We ran SevenNet-0 (machine-learned potential) on TiSi4C5 [P3m1] and found that its atomic volume is 11.0 Å3/atom.

When rhodium metal (Rh) [No. 194] ((0001)-plane biaxial strain: +2%) is calculated with DFT-PBEsol, the atomic volume is 13.9 Å3/atom. Measurements on unstrained Rh (Fm-3m) find a volume of 13.75 Å³/atom (diffraction).

When CuNiTaZn [No. 216] is calculated with r2SCAN-L, the atomic volume is 13.4 Å3/atom.

We ran PET-OMAD-S+D3(BJ) (machine-learned potential) on Br3CdPZn2 [No. 6] and found that its atomic volume is 25.6 Å3/atom.

When FeGa2Te4 [P-42m] (-1.2% uniaxial strain along [001]) is calculated with PET-OMat-S (machine-learned potential) (remark: not the ground state), the atomic volume is 31.0 Å3/atom.

When wurtzite boron phosphide is calculated with PET-OMat-S+D3(BJ) (machine-learned potential), the atomic volume is 11.4 Å3/atom. When BP (F-43m) is measured, the volume is 11.68 Å³/atom (diffraction).

We ran DFT-r2SCAN on BeCd2ZnTe4 [R3m] and found that its atomic volume is 30.3 Å3/atom.

We ran DFT-PBEsol on Pd7Y [No. 225] and found that its atomic volume is 15.6 Å3/atom.

We ran PET-OMat-S (machine-learned potential) on Ir3ZnGa2 [P4/mmm] and found that its atomic volume is 14.1 Å3/atom.

We ran optB88-vdW on CaPdZn [No. 74] and found that its atomic volume is 19.3 Å3/atom.

When cesium hydrogen sulfide (CsHS) [No. 11] is calculated with DFT-r2SCAN, the atomic volume is 31.1 Å3/atom.

We ran DFT-r2SCAN on BeCa2N2 [No. 139] and found that its atomic volume is 14.5 Å3/atom.

We ran SevenNet-l3i5 (machine-learned potential) on ordered In0.5Al0.5P [No. 115] and found that its atomic volume is 23.6 Å3/atom.

We ran DFT-HSE06 on S4SrW [No. 88] and found that its atomic volume is 26.6 Å3/atom.

When Cd2Hg3MgTe6 [No. 156] is calculated with PET-MAD-S 1.6+D3(BJ) (machine-learned potential), the atomic volume is 34.4 Å3/atom.

When Mg3S2Se [No. 71] is calculated with OFR2, the atomic volume is 18.1 Å3/atom.

We ran PET-OMAD-S+D3(BJ) (machine-learned potential) on NaPPtS4 [No. 140] (pressure: 0.5 GPa) and found that its atomic volume is 20.6 Å3/atom.

When lead(II) telluride (PbTe) [No. 194] ((11-20)-plane biaxial strain: +2.4%) is calculated with MACE-MPA-0 (machine-learned potential), the atomic volume is 36.7 Å3/atom. As measured, unstrained PbTe (Fm-3m) has a volume of 33.60 Å³/atom (diffraction).

We ran CHGNet 0.3.0 (machine-learned potential) on antiperovskite Ca3OSn [No. 221] (uniaxially strained by -1.5% along [111]) and found that its atomic volume is 22.9 Å3/atom. In experiments on unstrained Ca3OSn (Pm-3m), the volume is 22.59 Å³/atom (diffraction).

When InSiTi2 [No. 123] is calculated with LAK, the atomic volume is 17.3 Å3/atom.

When CuNa2PS4 [No. 82] is calculated with PET-OMAD-S (machine-learned potential), the atomic volume is 20.4 Å3/atom.

We ran PET-OMat-S (machine-learned potential) on AsB5N3P [No. 44] (pressure: 2 GPa) and found that its atomic volume is 8.3 Å3/atom.

When AgLu2Pd [No. 123] is calculated with DFT-PBEsol, the atomic volume is 20.5 Å3/atom.

We ran BEEF-vdW on Ir3MgNb2 [No. 123] and found that its atomic volume is 16.0 Å3/atom.